| Compound | Space group | Case | Method | Computed band gap [eV] | experiment |
|---|---|---|---|---|---|
| NaCl | - | at 4 GPa | HSE06 | 7.1 | NaCl (Fm-3m) at ambient pressure: band gap = 9.0 eV |
| SrMg2Sb2 | P-3m1, trigonal | -1% biaxial strain in the (0001) plane | HSE06@PBE | 1.5 | - |
| Hf2TiN3 | I4/mmm, tetragonal | - | GGA-PBEsol | 0.0 | - |
| rock-salt SrTe | Fm-3m | +1.2% biaxial strain in the (111) plane | HSE06@PBE | 2.3 | unstrained SrTe (Fm-3m): smallest direct gap = 3.6 eV (optical spectroscopy) |
| rutile SnO2 | P42/mnm | -1% biaxial strain in the (001) plane | GW (G0W0 from PBE) | 2.4 | SnO2 (P42/mnm): band gap = 3.5 eV (n-type electrode) |
| Al3PAs2 | I-4m2 | - | HSE06@PBE | 2.1 | - |
| rocksaline MgMoN2 | - | at 4 GPa | HSE06@PBE | 1.4 | - |
| Pd2Si | Fm-3m, cubic | - | GGA-PBE | 0.0 | Pd2Si (P-62m): band gap = 0 eV (a metal, no gap) |
| rock-salt KBr | Fm-3m | - | HSE06@PBE | 5.6 | band gap = 7.3 eV (300 K) |
| Mg2Cd | Cmcm, orthorhombic | - | RPBE | 0.0 | - |
| rutile-type MgH2 | - | - | GGA-PBEsol | 3.5 | - |
| KNa2CuO2 | I4mm, tetragonal | - | r²SCAN | 2.0 | - |
| cubic AlP | - | - | PBE0 | 3.1 | band gap = 2.5 eV |
| Na2HgO2 | I4/mmm, tetragonal | -4.5% biaxial strain in the (001) plane, other dimensions held | PBE+D3 | 1.7 | - |
| zinc-blende BeTe | - | +0.8% biaxial strain in the (001) plane | HSEsol | 2.4 | unstrained BeTe (F-43m): band gap = 2.8 eV |
| AlAs | - | +1.6% biaxial strain in the (111) plane, other dimensions held | HSE03 | 1.9 | unstrained AlAs (F-43m): band gap = 2.16 eV (approximate) |